Calculations on SrZnSb<sub>2</sub> in No. 62 with DFT (r2SCAN) yield a magnetic moment per atom of 0.00 Bohr magnetons per atom.
With hybrid DFT (HSE06), we obtain for K8As2Te in R-3m a computed E<sub>g</sub> (direct) of 1.07 eV.
With DFT (r2SCAN), we obtain for MnIr<sub>8</sub> in No. 139 a principal plasma energy ratio ħω_p,mid/ħω_p,max of 0.96, a solar absorptance of a flat surface of 24 %, a visible light transmittance of a film 10 nm thick of 9 %, a plasmonic quality factor −ε<sub>1</sub>/ε<sub>2</sub> at 250 nm of 1.27, a reflectance (250 nm) of 70 % and a ΔR between polarizations at 250 nm of 1 points.
With DFT (r2SCAN), we obtain for the (10-14) surface of Sc5OsZn4 in R-3m a WF of 3.17 eV.
Calculations on MgHg2 in I4/mmm with DFT (r2SCAN) yield a D<sub>calc</sub> of 10.84 g/cm^3, an energy relative to competing phases of 19 meV atom⁻¹, an energy of cohesion of 1.01 eV/atom and a N(E<sub>F</sub>) of 0.25 per eV per atom.
With r²SCAN, from the optical spectrum, we obtain for Tm<sub>2</sub>Ta<sub>3</sub>Si<sub>4</sub> in No. 14 a Drude plasma frequency of 2.66 eV.
With r²SCANh, we obtain for LaGeS3 in P21/c a computed band gap of 2.93 eV.
With r²SCAN+rVV10, we obtain for BiSb<sub>2</sub>Se<sub>3</sub> in No. 164 a bulk modulus B<sub>0</sub> of 35 GPa.
Calculations on HgCdTe2 in P-4m2 with r²SCAN's bands fitted to HSE06's (with spin-orbit coupling) yield a HSE06 band gap of the underlying bands, including spin–orbit coupling of 0.45 eV.
With at 1064 nm, r²SCAN carried to HSE06's gap by Miller's rule, we obtain for Hf7ZrO16 in P1 a maximum SHG coefficient d for parallel pump and harmonic polarizations at 1064 nm of 5.59 pm/V, a powder SHG coefficient at 1064 nm of 3.10 pm/V and a phase-matched second-harmonic figure of merit d_eff²/n³ at a fundamental wavelength of 1064 nm of 0.61 pm²/V².
Calculations on CaHgO2 in R-3m with a fit to the RPA's screening (on r²SCAN's bands) yield an inverse screening length μ of 1.33 Å⁻¹.
With DFT (r2SCAN), we obtain for the (11-22) facet of Zr<sub>10</sub>Ga<sub>3</sub>Bi<sub>3</sub> in No. 189 a surface energy σ of 1.47 J/m2.
With DFT (r2SCAN), we obtain for Ti5TaC6 in C2/m a volume of 10.3 Å³/atom.
Calculations on spinel ZnGa2O4 in Fd-3m with Boltzmann equation in r²SCAN yield a relative coherence contribution to the lattice thermal conductivity at 300 K (BTE, r2SCAN) of 3.00 %, a max-to-min anisotropy ratio of the phonon thermal conductivity at 300 K from r²SCAN BTE calculations of 1.00, a lattice thermal conductivity along the least conductive direction at 300 K (BTE, r2SCAN) of 23.80 W/(m·K), a mean ratio of phonon line width to phonon frequency at 300 K (DFT-BTE, r2SCAN) of 1.50 %, an isotropic average of the lattice thermal conductivity tensor at 300 K (Boltzmann transport, r2SCAN meta-GGA) of 23.80 W/(m·K) and a direction-averaged κ<sub>L</sub> (r2SCAN, 300 K, 20 nm grains) of 5.4 W/(m·K). Experimentally, it has a thermal conductivity of 19.46 W/(m K) (polycrystal, 295 K).
Calculations on Fe<sub>3</sub>Co in No. 123 with DFT (r2SCAN) yield an E<sub>f</sub> of -0.12 eV/atom.
Calculations on Zn3Ti2O7 in Cmc21 with DFT (r2SCAN) yield a bulk modulus B<sub>0</sub> of 171 GPa.
Calculations on Mo<sub>2</sub>O<sub>3</sub> in No. 167 with DFT (r2SCAN) yield a computed band gap of 0.00 eV.
Calculations on Ba<sub>3</sub>ZrF<sub>10</sub> in No. 63 (temperature: 50) with DFT (r2SCAN) yield a c-axis κ<sub>lat</sub> at 50 K from first-principles Boltzmann transport (r²SCAN) of 4.29 W/(m·K).
Calculations on Mn<sub>2</sub>TaSe<sub>6</sub> in No. 12 (temperature: 300) with Boltzmann equation in r²SCAN yield a mode-averaged phonon linewidth normalized by frequency at 300 K with the r2SCAN meta-GGA of 2.9 % and a relative coherence contribution to the lattice thermal conductivity at 300 K (r2SCAN) of 7.90 %.
With Boltzmann equation in r²SCAN+rVV10, we obtain for Mg2In2TeS4 in P-3m1 a relative coherence contribution to the lattice thermal conductivity at 300 K (BTE, r2SCAN) of 2.36 % and a mean ratio of phonon line width to phonon frequency at 300 K (DFT-BTE, r2SCAN) of 2.61 %.
With r²SCAN+rVV10, we obtain for MgCd<sub>4</sub>Se<sub>5</sub> in No. 82 a magnetic moment per atom of 0.00 Bohr magnetons per atom.
Calculations on K<sub>3</sub>V<sub>3</sub>O<sub>8</sub> in No. 164 (gap: HSE06, wavelength: 589, thickness: 500) with r²SCAN+U yield a computed E<sub>P</sub> at the smallest direct gap of 0.00 eV.
With DFT (r2SCAN), we obtain for the (0001) facet of ReRu<sub>3</sub> in No. 194 a WF of 4.87 eV.
With r²SCAN+U, we obtain for VWO<sub>4</sub> in No. 12 an E<sub>f</sub> of -2.26 eV/atom.
With hybrid DFT (HSE06), we obtain for Cu<sub>2</sub>GaBSe<sub>4</sub> in No. 82 an E<sub>f</sub> of -0.43 eV/atom.
Calculations on Ti<sub>3</sub>Zn<sub>2</sub>O in No. 213 with DFT (r2SCAN) (remark: the magnetic order is undecided) yield a magnetic moment per atom of 0.27 Bohr magnetons per atom.
With r²SCAN+rVV10, we obtain for the (021) surface of AsPO5 in P212121 (remark: perhaps lowered by a distortion) a surface energy σ of 1.31 J/m2.
With r²SCAN, with independent particles, we obtain for Au4Tl2Si in C2/m an extinction coefficient k of the film at 193 nm of 1.61 and an index of refraction of the film at 193 nm of 1.09.
With a switching path (energies and Berry phases in r²SCAN+rVV10), we obtain for Ba<sub>5</sub>Ga<sub>6</sub>O<sub>14</sub> in No. 36 an ideal switching field of 3774.5 MV/cm.
With DD-r²SCANH with spin-orbit coupling, we obtain for GaTiTaO<sub>6</sub> in No. 33 a DD-r²SCANH E<sub>g</sub>(min. direct) − E<sub>g</sub>(fundamental) of 0.05 eV.
With PBEsol with the coupling to phonons, we obtain for Ti<sub>2</sub>Zn<sub>3</sub>Al<sub>3</sub> in No. 47 an electronic heat capacity coefficient γ<sub>el</sub> of 8.18 mJ/(mol K²).
With r²SCAN+DMFT at 600 K with a fixed double counting, we obtain for Fe<sub>2</sub>MoAl in No. 225 (double counting: fixed, kelvin: 600) a minimum of the magnetic-ion character at the VBM and at the CBM (DMFT, 0 if gapless or if the gap is set by a wide band) of 0.00 %.